Computed values

compound, symmetry, case, experiment, theory, remark, result
Ba2LaTi2O7, "I4/mmm, tetragonal", -, -, DFT (r2SCAN), -, "near-Fermi-level density of states (DOS, window half-width ≈ 0.4 eV) 0.311 states/eV per atom"
Ti6Fe2Co3Ir, "I4mm, tetragonal", -, -, DFT-PBEsol, -, volume per atom 13.0 A^3/atom
La5As4Sb, "C2/m, monoclinic", -, -, MACE-MPA-0 (machine-learned potential), -, incompressibility 59 GPa
Co3Al, "Fm-3m, cubic", "(110) surface, 4.0 Å thick film", -, hybrid DFT (HSE06), doubtful: it includes the strain energy of another functional's geometry, E_surf 1.90 J/m^2
ramsdellite titanium(IV) oxide, "Pnma, orthorhombic", "(100) surface, 14.1 Å thick film", "bulk TiO2 (anatase, I41/amd): smallest direct gap 3.98 eV (experiment quoted from earlier work)", hybrid DFT (HSE06), -, theoretical lowest direct band-gap energy E_dir 4.427 eV
Heusler LiNi2Ge, Fm-3m, "Co substituting for Ni, 1 in 16", -, r2SCAN+rVV10, -, "near-Fermi-level density of states (DOS, window half-width ≈ 0.4 eV) 0.572 states/eV per atom"
W3MoS7Se, Pm, "sheet, 1 layer", -, r2SCAN+D3(BJ), doubtful, ionisation energy 5.77 eV
Ga5AlP5As, "P3m1, trigonal", "silicon-on-phosphorus substitution (site 1 of 5), substituted fraction x = 1/15", -, hybrid DFT (HSE06), -, theoretical largest energy gap near the Fermi level 1.558 eV; theoretical energy gap between occupied and unoccupied states 0.000 eV
YNbO4 (yttrium orthoniobate), "P2/c, monoclinic", "neutral antisite niobium on the yttrium sublattice, supercell size: 24 atoms", -, WC, -, net spin magnetic moment per cell 2 Bohr magnetons; largest single-site spin moment (m_max) 0.801 Bohr magnetons
AlB2PAs2, "Imm2, orthorhombic", "silicon-on-arsenic substitution, substituted fraction x = 1/18", -, DFT (r2SCAN), -, substitutional energy 1.12 eV
MgCd3Se2Te2, "P3m1, trigonal", "neutral native tellurium interstitial, 48-atom supercell, referenced to the pure elements", -, hybrid DFT (HSE06), doubtful: it includes the strain energy of another functional's geometry, formation energy 1.35 eV
CoSn2 (cobalt distannide), "I4/mcm, tetragonal", "platinum-on-tin substitution, substituted fraction x = 1/16", -, HSEsol, -, "near-Fermi-level density of states (DOS, window half-width ≈ 0.4 eV) 0.366 states/eV per atom"
LaCoNi, "P-6m2, hexagonal", "gold-on-cobalt substitution, substituted fraction x = 1/8", -, DFT (r2SCAN), -, cell length a 4.009 angstrom; c lattice constant 4.135 angstrom; mean distance between the dopant and its 3 nearest neighbours 2.472 angstrom; change in average atomic volume 2.623 %
Ba5Mg4In4, "C2/m, monoclinic", "(101) surface, 4.7 Å thick film", -, PET-OMAD-S (machine-learned potential), -, E_surf 0.47 J/m^2
perovskite NaOsO3, -, "(100) surface, 10.7 Å thick film", -, vdW-DF, doubtful, "near-Fermi-level density of states (DOS, window half-width ≈ 0.2 eV) 0.339 states/eV per atom"
NiAs-type TiSe, P63/mmc, "Y substituting for Ti, 1 in 18", -, DFT-PBEsol, -, substitutional energy -0.29 eV